compound; symmetry; system; functional; remark; result; measured
ZrSi3Ge4; P3m1; -; PBEsol; -; V/N 23.3 A^3/atom; -
CdSnBr6; R3; -; PET-OMAD-S+D3(BJ) (machine-learned potential); -; ΔHf -0.99 eV/atom; -
TaW2Nb2; I4/mmm; -; MACE-MPA-0 (machine-learned potential); -; lowest ω_opt(Γ) (< 0 if imaginary) 86.20 cm⁻¹; -
ZnSnO2; Pm; at 8 GPa; r2SCAN; -; V/N 13.3 A^3/atom; -
PbSiGe2; Pmm2; constrained to the SnSiGe2 lattice; r²SCAN+SOC; -; calculated E_gap 0.00 eV; -
CdI2-type platinum(IV) selenide; -; uniaxially strained by +2% along [0001], zero transverse strain; LDA; -; "average DOS within approximately ±0.2 eV of the Fermi level 0.251 states/eV per atom; average Fermi velocity 4.697 10⁵ m/s; elastic strain energy 1.153 meV/atom; uniaxial stress (tension positive) 1.224 GPa"; -
BaSrZrSnO6; Pmmm; -; PBEsol; doubtful; harmonic average of the effective mass of holes over crystal directions 1.129 m₀; -
willemite-II trisilicon tetranitride; -; at 4 GPa; WC; -; V/N 9.6 A^3/atom; Si3N4 (P63/m) at ambient pressure: volume 10.39 Å³/atom (150 K, diffraction)